Calculated properties

orthorhombic perovskite BaTiO3 by rigid-ion Morse (force field) (remark: doubtful) → average volume per atom 13 Å3/atom [measured: volume = 12.87 Å³/atom (diffraction)]
Al2 Ga2 N1 P3 [R3m, No. 160] by GFN1-xTB (tight binding) → average volume per atom 20 Å3/atom
Au1 C2 N3 [Cmcm, No. 63], -1.2% biaxial strain parallel to (001) by HSE06+D3 → average volume per atom 15 Å3/atom
BaPdAlIn [R3m] by r2SCAN+SOC → average volume per atom 27 Å3/atom